First-principles data

Crystal	Symmetry	Case	Functional	Remark	Result	measured
ScGaAl	-	(001) film, about 8 Å thick (on the ordered crystal's own axes), with Ge for the outermost Ga	HSE06	-	work function Φ 3.13 eV	-
perovskite SnCaO3(100)	-	t_film = 11.4 Å	r²SCAN	-	IP 6.51 eV	SnCaO3 (Pnma): ionisation energy = 8.207 eV (film, 17 nm, in situ UPS)
MgIn7	Fm-3m	neutral In vacancy (next to 10 In and 2 Mg), 32-atom cell, Mg-rich	PET-OMAD-S (machine-learned potential)	-	ΔEf 0.37 eV	-
Li4SSe	P4/mmm	-	DD-RSH-CAM	-	theoretical largest eigenvalue gap in the neighborhood of the Fermi level 4.676 eV; theoretical ε(lowest unoccupied) − ε(highest occupied) 4.676 eV	-
tetragonal AgPd2Mg	No. 123	gold on the palladium site, 1 in every 16 substituted	rev-vdW-DF2	doubtful: it includes the strain energy of another functional's geometry	substitution energy E_sub -0.18 eV	-
orthorhombic Co3Zr2Si4(110)	No. 64	t_film = 9.6 Å	r2SCAN+rVV10	-	work function Φ 4.47 eV	-
orthorhombic GaAgS2	-	-	rev-vdW-DF2	doubtful: it includes the strain energy of another functional's geometry	E_form -0.58 eV atom⁻¹	GaAgS2 (I-42d): formation enthalpy = -302.8 kJ/mol (298 K, EMF)
Au3Sb2	Pbam	(010) surface, 4.2 Å film	HSE06	doubtful	work function Φ 4.74 eV	-
rhombohedral GaCuPdCa	No. 160	-	r2SCAN+SOC	-	D(E) averaged from about 0.2 eV below to about 0.2 eV above EF 0.440 states/eV per atom; average Fermi velocity 7.494 10⁵ m/s	-
monoclinic RbIBr2	No. 12	-	r²SCAN	-	volume 38.2 Å³/atom	-
trigonal Pt3Nb2S8Se2	No. 164	-	HSE06+D3(BJ)	-	D(E) averaged from about 0.4 eV below to about 0.4 eV above EF 0.245 states/eV per atom	-
tetragonal NiIrBaAs2(100)	No. 119	t_film = 8.0 Å	MACE-MPA-0 (machine-learned potential)	-	surface energy σ 0.60 J/m²	-
Bi2SiO5	Cmc21	Se substituting for O (1-fold site), 1 in 20	r²SCAN	-	length of lattice vector a 16.00 Å; unit cell dimension b 5.594 Å; c-axis length 5.365 Å; average distance from the dopant atom to the nearest neighboring atom 2.192 Å; relative change in mean atomic volume 6.797 %	-
orthorhombic GeSiO4	No. 17	neutral vacancy on the oxygen sublattice (next to 1 Ge and 1 Si), 24 atoms per supercell, pure elements as reference	PBEsol	-	ΔEf 3.93 eV	-
trigonal IrRbPoO6(11-20)	No. 149	t_film = 5.5 Å	r²SCAN	-	conduction band minimum below the vacuum level 5.64 eV	-
orthorhombic AlZrMg14	No. 38	lead on the magnesium site (site 5 of 7), 1 in every 28 substituted	r2SCAN+rVV10	-	substitution energy E_sub -0.20 eV	-